Simulation summary

With r2SCAN, we obtain for NaRhSSe (space group R3m) (remark: doubtful: two programs disagree under PBEsol) a lattice contribution to the c-axis thermal conductivity at 300 K of 1.662 W/mK.
With r2SCAN, we obtain for Ge1 Pb1 Si8 (space group R3m, No. 160) (remark: doubtful; metallic, and in good metals electrons carry most of the heat; the lattice part leaves out scattering by electrons, so may be too high) a lattice contribution to the c-axis thermal conductivity at 300 K of 5.514 W/mK.
With r2SCAN, we obtain for ordered Ga0.75Al0.25As (space group P3m1, No. 156) (remark: doubtful) a lattice contribution to the c-axis thermal conductivity at 300 K of 28.30 W/mK.
Calculations on As1 Bi3 Ga1 In3 (space group R3m, No. 160) with r2SCAN (remark: doubtful; metallic, and in good metals electrons carry most of the heat; the lattice part leaves out scattering by electrons, so may be too high) yield a lattice contribution to the c-axis thermal conductivity at 300 K of 3.151 W/mK.
With PBEsol, we obtain for C1 In1 N1 Si1 (space group P3m1, No. 156) (remark: doubtful) a lattice contribution to the c-axis thermal conductivity at 300 K of 89.53 W/mK.
With r2SCAN, we obtain for magnesium boronitride (space group P4/mmm, No. 123) (remark: doubtful: two programs disagree under PBEsol) a lattice contribution to the c-axis thermal conductivity at 300 K of 13.65 W/mK.
Calculations on Cd5 Hg1 S6 (space group P3m1, No. 156) with PBEsol (remark: doubtful) yield a lattice contribution to the c-axis thermal conductivity at 300 K of 2.691 W/mK.
Calculations on GaB2N2P (space group I-4m2) (-1.2% biaxial strain in the (001) plane) with PBEsol (remark: doubtful) yield a lattice contribution to the c-axis thermal conductivity at 300 K of 42.44 W/mK.
With PBEsol, we obtain for ScZn3AlO6 (space group R3m) (remark: doubtful) a lattice contribution to the c-axis thermal conductivity at 300 K of 8.723 W/mK.
Calculations on chalcopyrite AGS (space group I-42d, No. 122) with PBEsol (remark: doubtful: two programs disagree under PBEsol) yield a lattice contribution to the c-axis thermal conductivity at 300 K of 1.544 W/mK and an average lattice thermal conductivity of the isotopically pure crystal at 300 K of 1.716 W/mK. As measured, it has a thermal conductivity of 1.4 W/(m K) (along c, 293 K).
Calculations on ordered CdS0.4Se0.4Te0.2 (space group R3m, No. 160) with PBEsol (remark: doubtful) yield a lattice contribution to the c-axis thermal conductivity at 300 K of 2.532 W/mK.
With PBEsol, we obtain for Mg1 Se3 Zn2 (space group P6_3mc, No. 186) (remark: doubtful) a lattice contribution to the c-axis thermal conductivity at 300 K of 7.962 W/mK. As measured, Mg1 Se3 Zn2 (alloy, P63mc) has a thermal conductivity of 2.287 W/(m K) (295 K, photopyroelectric calorimetry).
With r2SCAN, we obtain for ordered Cd0.4Hg0.6Se (space group R3m, No. 160) (remark: doubtful: two programs disagree under PBEsol) a lattice contribution to the c-axis thermal conductivity at 300 K of 0.610 W/mK.
With r2SCAN, we obtain for Al1 As3 Ga2 (space group P3m1, No. 156) (at 1 GPa) (remark: doubtful: two programs disagree under PBEsol) a lattice contribution to the c-axis thermal conductivity at 300 K of 33.14 W/mK.
With PBEsol, we obtain for As2 B1 Ga1 (space group P-4m2, No. 115) (remark: doubtful: two programs disagree under PBEsol) a lattice contribution to the c-axis thermal conductivity at 300 K of 44.57 W/mK.
Calculations on ordered Ge0.75Si0.25 (space group P-6m2, No. 187) with PBEsol (remark: doubtful) yield a lattice contribution to the c-axis thermal conductivity at 300 K of 26.94 W/mK.
Calculations on ordered In0.125Ga0.375Al0.5Sb (space group R3m, No. 160) with PBEsol (remark: doubtful) yield a lattice contribution to the c-axis thermal conductivity at 300 K of 9.569 W/mK.
Calculations on anatase titania with r2SCAN (remark: doubtful: two programs disagree under PBEsol) yield a lattice contribution to the c-axis thermal conductivity at 300 K of 8.513 W/mK. Experimentally, TiO2 (I41/amd) has a thermal conductivity of 4.3 W/(m K) (film, 345 nm, along c, 295 K, time-domain thermoreflectance).
With r2SCAN, we obtain for B1 K1 Li2 N2 (space group I4/mmm, No. 139) (remark: doubtful: two programs disagree under PBEsol) a lattice contribution to the c-axis thermal conductivity at 300 K of 3.933 W/mK.
With r2SCAN, we obtain for MgHfO3 (space group R3c) (remark: doubtful) a lattice contribution to the c-axis thermal conductivity at 300 K of 13.53 W/mK.
With r2SCAN, we obtain for Cd2 Hg1 Mg3 Se6 (space group P3m1, No. 156) (remark: doubtful) a lattice contribution to the c-axis thermal conductivity at 300 K of 1.183 W/mK.
With PBEsol, we obtain for Ca4 Ge1 S5 (space group I4, No. 79) (remark: doubtful) a lattice contribution to the c-axis thermal conductivity at 300 K of 3.796 W/mK.